Computed values

MACE-MPA-0 (machine-learned potential) run on MoAu4 (R-3m) (remark: without LO-TO splitting) finished: ω_max(Γ) = 163 1/cm
GAM run on Ca3SbBrCl2 (P4/mmm, no. 123) (remark: without LO-TO splitting) finished: ω_max(Γ) = 230 1/cm
r2SCAN+D3(BJ) run on NbInNa2O4 (I-42m, no. 121) (remark: without LO-TO splitting) finished: ω_max(Γ) = 805 1/cm
PET-OMat-S+D3(BJ) (machine-learned potential) run on Bi4Se4I3Cl (Cm, no. 8) (remark: without LO-TO splitting) finished: ω_max(Γ) = 187 1/cm
GFN1-xTB (tight binding) run on Ti4ZrN4 (I4/m), -3% biaxial strain in the (001) plane (remark: without LO-TO splitting) finished: ω_max(Γ) = 575 1/cm
MACE-MPA-0 (machine-learned potential) run on AlScSr2O6 (Fm-3m, no. 225) (remark: without LO-TO splitting) finished: ω_max(Γ) = 665 1/cm
SevenNet-0 (machine-learned potential) run on Li2RbSb (Amm2, no. 38) (remark: without LO-TO splitting) finished: ω_max(Γ) = 451 1/cm
rVV10 run on SnNbTa2S8 (Pmm2, no. 25), in the unit cell of Ta2NbVS8 (remark: without LO-TO splitting) finished: ω_max(Γ) = 379 1/cm
HISS run on Sn2Rh (Fm-3m, no. 225) (remark: without LO-TO splitting) finished: ω_max(Γ) = 171 1/cm
PBEsol run on PbSe2 (lead diselenide) (I4/mcm, no. 140), -0.75% uniaxial deformation along [100] (remark: without LO-TO splitting) finished: ω_max(Γ) = 259 1/cm
PBEsol run on MnVF6 (R-3, no. 148) (remark: not the ground state; without LO-TO splitting) finished: ω_max(Γ) = 551 1/cm
PBEsol run on BaCsCO3F (P-6m2, no. 187) (remark: without LO-TO splitting) finished: ω_max(Γ) = 1405 1/cm
r2SCAN+rVV10 run on SnO (tin monoxide) (Pca21, no. 29), P = 4 GPa (remark: doubtful: the cell's symmetry or starting geometry may have kept it from a lower structure; without LO-TO splitting) finished: ω_max(Γ) = 491 1/cm
r2SCAN run on Cd2Be2STe3 (P-4m2, no. 115) (remark: without LO-TO splitting) finished: ω_max(Γ) = 469 1/cm
PET-MAD-S 1.6+D3(BJ) (machine-learned potential) run on Mg8SeSTe6 (Pm), -1% uniaxial strain along [010] (remark: without LO-TO splitting) finished: ω_max(Γ) = 329 1/cm
LDA run on Y2Se3 (P-3m1) (remark: without LO-TO splitting) finished: ω_max(Γ) = 213 1/cm
PBEsol run on W5HfTa2 (Pmm2, no. 25) (remark: without LO-TO splitting) finished: ω_max(Γ) = 239 1/cm
PET-OMAD-S (machine-learned potential) run on beta-molybdenum disilicide (P6222, no. 180), [1-100]–[0001] shear strain: +1.8% (remark: without LO-TO splitting) finished: ω_max(Γ) = 403 1/cm; vs experiment: unstrained MoSi2 (I4/mmm): highest zone-centre phonon 440 cm⁻¹ (Raman scattering)
PBEsol run on InAgCa2Te4 (I-42m, no. 121) (remark: without LO-TO splitting) finished: ω_max(Γ) = 202 1/cm
PET-OMAD-S (machine-learned potential) run on Ca3Si5 (P-62m, no. 189) (remark: without LO-TO splitting) finished: ω_max(Γ) = 461 1/cm
PET-MAD-S 1.6 (machine-learned potential) run on MoW2NbB4 (Amm2, no. 38) (remark: without LO-TO splitting) finished: ω_max(Γ) = 651 1/cm
r2SCAN run on ScGdO2 (R-3m, no. 166), P = 12 GPa (remark: without LO-TO splitting) finished: ω_max(Γ) = 692 1/cm
MACE-MPA-0 (machine-learned potential) run on Cu2Pt2AsPS4 (Cm, no. 8) (remark: without LO-TO splitting) finished: ω_max(Γ) = 405 1/cm
PBEsol run on K2CsBr3 (P-3m1, no. 164) (remark: without LO-TO splitting) finished: ω_max(Γ) = 141 1/cm